First-principles data

r²SCAN gives the (110) surface of LaMoN3 (C2/c) an ionisation energy of 4.9 eV. r²SCAN predicts that the (10-4) surface of LaCoSi3 (C2/m) (no spin) has a surface energy of 1.2 J/m². r2SCAN+U gives Cr₂FeO₄ (Cmcm, #63) a magnetic moment of 0.0 μ_B/atom. As measured, Cr2FeO4 (Fd-3m) has a saturation moment per atom of 0.1143 μB (powder). r²SCAN gives the (10-10) surface of AlVN2 (P63/mmc) a surface energy of 2.5 J/m². r2SCAN+rVV10 predicts that ScCuBaTe₃(130) surface (Cmcm, #63) (against: TiO2) (remark: about 0.9 eV more on a face of like energy) has an ionization potential (semilocal DFT) of 3.87 eV and a depth of the conduction band minimum below the vacuum level in semilocal DFT of 3.45 eV. r²SCAN gives Sn₂Pt₃ (Cmcm, #63) a formation energy per atom of -0.5 eV per atom. HSE gives Cs₁₁Sb₃O₁₃ (P1, #1) a calculated E_gap of 2.2 eV. r²SCAN predicts that Ti₇Ga₄O₁₆ (R3̄m, #166) has a formation energy per atom of -2.7 eV per atom. r²SCAN gives the (101) surface of BaB2C2 (P4/mbm) a surface energy of 1.1 J/m². r²SCAN predicts that ZnFe₃C(0001) surface (R3̄m, #166) has an electron work function of 5.0 eV. r2SCAN+U predicts that Ni₁₂Zn₇GdO₃₁F (Cm, #8) (remark: the magnetic order is undecided) has a magnetic moment of 0.2 μ_B/atom. HSE predicts that BaGa4O7 (P-31c) has a calculated direct band gap of 4.96 eV. r2SCAN+rVV10, against HSE06's band edges predicts that Zn-site Li (Li_{Zn}) in Zn₂PbO₄ (P4₁22, #91) has a defect donor level below the conduction band edge of 1.24 eV, an acceptor CTL w.r.t. VBM of 0.71 eV and a min(ET − EV, EC − ET) for the deepest defect level of 0.71 eV. r2SCAN+rVV10 gives VAlLi₃S₄ (P2₁/m, #11) a crystallographic density Dx of 2.45 g/cm³ and a cohesive energy per atom of 4.22 eV per atom. r²SCAN predicts that the (001) surface of Li3Ag2AuGa4Al2O12 (Cmcm) has a surface energy of 1.1 J/m². HSE06+D3 predicts that ordered Mg₀.₂₅Cd₀.₅Zn₀.₂₅GeN₂ (P4̄, #81) has a magnetic moment of 0.0 μ_B/atom. r²SCAN predicts that Sc3AsS3 (I4132) has a calculated direct band gap of 0.38 eV. r²SCAN predicts that PdNbTa₁₀ (P4/mmm, #123) has a crystallographic density Dx of 15.71 g/cm³, an energy above the convex hull of competing phases of 11 meV per atom, a cohesive energy per atom of 7.57 eV per atom and a density of states at the Fermi level of 0.92 per eV per atom. r2SCAN+rVV10 predicts that SnMnO₄ (P2₁/c, #14) has an average volume per atom of 11 A^3/atom. r2SCAN+rVV10 gives Si-I an average volume per atom of 20 A^3/atom. Measurements on it find a volume of 20.02 Å³/atom (300 K, diffraction). r²SCAN gives Mo₃Cu₂Se₄ (P1̄, #2) an elastic shear modulus of 25 GPa and an E of 66 GPa. r²SCAN predicts that ZrYN₂ (R3̄m, #166) has a formation energy per atom of -2.0 eV per atom. r²SCAN gives Zr₂CeN₄ (Pnma, #62) an elastic shear modulus of 96 GPa and an E of 243 GPa. r2SCAN+rVV10 predicts that NaCl-type CaTe has a crystallographic density Dx of 4.36 g/cm³ and a cohesive energy per atom of 4.29 eV per atom. Experiment gives it a density of 4.33 g/cm³ (B1) and a cohesive energy of 662 kJ/mol (heats of formation). r2SCAN+U gives CrLiSiO₄ (Cmcm, #63) an elastic shear modulus of 97 GPa and an E of 244 GPa. HSE predicts that LuNaI₄ (P2/c, #13) has a calculated direct band gap of 4.33 eV and a crystallographic density Dx of 4.53 g/cm³. r2SCAN+rVV10 predicts that HfNCl (R3̄m, #166) has a magnetic moment of 0.0 μ_B/atom. r²SCAN predicts that ZrYGe₂ (P2₁/m, #11) has a magnetic moment of 0.0 μ_B/atom. MS2 gives Cu3Au-type Pt₃Sc a magnetic moment of 0.0 μ_B/atom. r²SCAN gives BaSc8As4Se6 (Cmcm) a formation energy per atom of -1.9 eV per atom. r²SCAN gives SrCoGa6 (P4/mmm) an incompressibility of 77 GPa. r2SCAN+rVV10 predicts that hexagonal close-packed Zn has an incompressibility of 88 GPa. Experimentally, it has a bulk modulus of 58.84 GPa (298 K).